Calculated properties

formula & space group & case & theory & result & measured \\
\hline
TiAlN$_2$ & P4/mmm, No. 123 & - & DFT (r2SCAN) & mean atomic volume 9.0 Å^3/atom & - \\
anti-ThCr2Si2-type BiGd$_2$O$_2$ & - & - & DFT (r2SCAN) & density 8.85 g/cm^3; energy relative to competing phases -93 meV per atom; E$_{coh}$ 6.07 eV/atom; electronic density of states at the Fermi level N(E$_F$) 0.13 per eV per atom & - \\
τ7-Al$_3$Fe$_2$Si$_3$(100) surface & - & spin-restricted & DFT (r2SCAN) & WF 4.35 eV & - \\
ZrHf$_2$O(010) surface & Cc, No. 9 & - & DFT (r2SCAN) & WF 3.68 eV & - \\
Hg$_2$AgBSe$_4$ & I$\bar{4}$, No. 82 & - & G₀W₀@HSE06 with spin-orbit coupling & E$_{inv}$ (G0W0, negative for inverted bands) 0.85 eV; classification margin from one-shot GW 0.85 eV & - \\
Na6CeO5 & I4mm & - & DFT (r2SCAN) & mean atomic volume 14.1 Å^3/atom & - \\
NaAgF4 & I4/mcm & - & an optimally tuned hybrid with spin-orbit coupling & calculated band-gap energy 5.49 eV & - \\
Co$_{16}$Nb$_6$Ge$_7$ & Fm$\bar{3}$m, No. 225 & - & DFT (r2SCAN) & mean atomic volume 12.7 Å^3/atom & - \\
ω-Ti & - & spin-restricted & DFT (r2SCAN) & mean atomic volume 17.0 Å^3/atom & Ti (P63/mmc): volume 17.64 Å³/atom (diffraction) \\
Ni$_4$MgAs$_2$(110) surface & P4$_2$/mnm, No. 136 & spin-restricted & DFT (r2SCAN) & E$_{surf}$ 1.27 J/m2 & - \\
CsLiSO$_3$·2H$_2$O(110) surface & Cm, No. 8 & - & r2SCAN+rVV10 & E$_{surf}$ 0.42 J/m2 & - \\
GaCo$_4$Fe$_3$ & P4/mmm, No. 123 & double counting: fixed, bands: pbesol, kelvin: 600 & PBEsol+DMFT at 600 K with a fixed double counting & magnetic-ion character at the poorer band edge in DMFT, set to 0 if gapless or if a wide band determines the gap 0.00 %; site-averaged persistent magnetic moment μ_Fe in DMFT 2.42 Bohr magnetons & - \\
Ga$_2$Fe$_4$Tc$_2$C & P4/mmm, No. 123 & - & DFT (r2SCAN) & heat of formation -0.03 eV/atom & - \\
Bi$_2$Ba$_4$O$_9$ & P6$_3$/mmc, No. 194 & - & DFT (r2SCAN) & heat of formation -2.10 eV/atom & - \\
LiSi$_3$P$_3$ & Pbam, No. 55 & - & DFT (r2SCAN) & mean atomic volume 21.9 Å^3/atom & - \\
Cs2PbBr4 & I4/mmm & - & r2SCAN+rVV10 & compression modulus 17 GPa & - \\
monoclinic ZnAs$_2$ & - & - & a photovoltaic cell's simulation (drift-diffusion, with HSE06's gap and AMSET on r2SCAN's bands) & optical-to-electrical conversion efficiency under 450 nm laser irradiation 16.11 %; PV cell fill factor under monochromatic laser light at 450 nm 76 %; I$_{sc}$ per watt of incident laser power at 450 nm 360 mA/W; V$_{oc}$ under 450 nm laser irradiation 0.59 V & - \\
Ti$_3$Ni$_3$Li$_4$Sb$_2$O$_{16}$ & C2/m, No. 12 & - & r2SCAN+U & mean atomic volume 10.9 Å^3/atom & - \\
CrGaNiO$_4$ & P4$_1$22, No. 91 & - & r2SCAN+U & modulus of rigidity 90 GPa; modulus of elasticity 236 GPa & - \\
Sr2NiNbO6 & I4/m & (103) surface & DFT (r2SCAN) & E$_{surf}$ 1.15 J/m2 & - \\
Na2P2S6 & P21/m & - & diffusion Monte Carlo on cohesion (with LDA's fixed nodes, against r2SCAN) & change in cohesive energy on going from DFT to diffusion QMC -0.04 eV/atom & - \\
MgCN2 & R-3m & - & diffusion Monte Carlo on cohesion (with LDA's fixed nodes, against r2SCAN) & change in cohesive energy on going from DFT to diffusion QMC -0.05 eV/atom & - \\
MgSiAsP & I2$_1$2$_1$2$_1$, No. 24 & - & r2SCAN+rVV10 & mean atomic volume 21.9 Å^3/atom & - \\
HgNO$_3$ & P2$_1$, No. 4 & - & G0W0 with spin-orbit coupling & calculated band-gap energy 5.22 eV & - \\